{"formula": "In4 S1 Se1 Sn2", "sg": "I-4, #82", "xc": "r2SCAN+rVV10", "cell volume per atom [Å³ per atom]": 31.6}
{"formula": "Ga1 In1 P1 Sb1", "sg": "Pmm2, #25", "case": "+3% uniaxial strain along [100]", "xc": "PBEsol", "cell volume per atom [Å³ per atom]": 27.1}
{"formula": "BaAu3In", "sg": "I4mm", "xc": "r2SCAN", "cell volume per atom [Å³ per atom]": 25.7}
{"formula": "O8 Sn3 Ti1", "sg": "Immm, #71", "xc": "PET-MAD-S 1.6 (machine-learned potential)", "cell volume per atom [Å³ per atom]": 11.7}
{"formula": "Hg1 Pb3 S1 Te3", "sg": "Amm2, #38", "xc": "PET-OMAD-S (machine-learned potential)", "cell volume per atom [Å³ per atom]": 31.8}
{"formula": "Ga2 O6 Pb3", "sg": "I4/mmm, #139", "xc": "SevenNet-0 (machine-learned potential)", "cell volume per atom [Å³ per atom]": 14.6}
{"formula": "Na1 O2 Sb1", "sg": "C2/c, #15", "xc": "r2SCAN", "cell volume per atom [Å³ per atom]": 15.5}
{"formula": "rhombohedral Bi2Se3", "case": "-1.5% uniaxial strain along [0001]", "xc": "r2SCAN+D3(BJ)", "cell volume per atom [Å³ per atom]": 28.7, "measured": "unstrained Bi2Se3 (R-3m): volume = 28.38 Å³/atom (diffraction)"}
{"formula": "C3 N3 Nb5 Ta1", "sg": "P3m1, #156", "xc": "PBEsol", "cell volume per atom [Å³ per atom]": 10.7}
{"formula": "Ag1 Hg2 In1 S1 Se3", "sg": "Cm, #8", "xc": "LDA", "cell volume per atom [Å³ per atom]": 26.5}
{"formula": "Au1 F1 Rb2", "sg": "R-3m, #166", "xc": "SevenNet-l3i5 (machine-learned potential)", "cell volume per atom [Å³ per atom]": 33.8}
{"formula": "Ru1 Ta1", "sg": "P4/nmm, #129", "xc": "SOGGA11", "cell volume per atom [Å³ per atom]": 16.4, "measured": "Ru1 Ta1 (P4/mmm): volume = 15.79 Å³/atom (diffraction)"}
{"formula": "Ba3 Nb2 O9 Sr1", "sg": "P-3m1, #164", "case": "-2.4% biaxial strain in the (0001) plane", "xc": "LDA", "cell volume per atom [Å³ per atom]": 14.8, "measured": "unstrained Ba3 Nb2 O9 Sr1 (P63/mmc): volume = 16.33 Å³/atom (diffraction)"}
{"formula": "B1 Cu1 S1 Se1", "sg": "I212121, #24", "xc": "r2SCAN+D4", "cell volume per atom [Å³ per atom]": 15.2}
{"formula": "Ba2RuInO6", "sg": "Fm-3m", "case": "+1% biaxial strain in the (111) plane", "xc": "PBEsol", "remark": "not the ground state", "cell volume per atom [Å³ per atom]": 13.8, "measured": "unstrained Ba2RuInO6 (P-3m1): volume = 14.34 Å³/atom (diffraction)"}
{"formula": "Ag1 La1 Li2 P2", "sg": "P-3m1, #164", "case": "-1.5% uniaxial strain along [0001]", "xc": "PBEsol", "cell volume per atom [Å³ per atom]": 17.3}
{"formula": "MgIn4As4Se", "sg": "R3m", "xc": "HSE06", "cell volume per atom [Å³ per atom]": 28.2}
{"formula": "Cd2 Cu2 Ge1 Si1", "sg": "P-6m2, #187", "xc": "SevenNet-0 (machine-learned potential)", "remark": "doubtful: it relaxed to a cell whose proportions differ from the given one's by over 8%", "cell volume per atom [Å³ per atom]": 17.8}
{"formula": "Cu2 Si1 Y1", "sg": "P63/mmc, #194", "xc": "HSE06", "cell volume per atom [Å³ per atom]": 16.7}
{"formula": "Na4 P2 Ra1", "sg": "R-3m, #166", "case": "-2% uniaxial strain along [1-100]", "xc": "r2SCAN+D3(BJ)+SOC", "cell volume per atom [Å³ per atom]": 25.3}
{"formula": "ScSe", "sg": "P-6m2", "xc": "r2SCAN", "cell volume per atom [Å³ per atom]": 20.6, "measured": "ScSe (Fm-3m): volume = 20.09 Å³/atom (diffraction)"}
{"formula": "CsKNaAu3Bi2", "sg": "R3m", "xc": "AM05", "cell volume per atom [Å³ per atom]": 30.6}
{"formula": "Al2 As4 In5 Sb3", "sg": "R3m, #160", "xc": "PBEsol", "cell volume per atom [Å³ per atom]": 29.3}
{"formula": "Nb6 Pd1 Ta1", "sg": "Pm-3, #200", "xc": "r2SCAN", "cell volume per atom [Å³ per atom]": 17.9}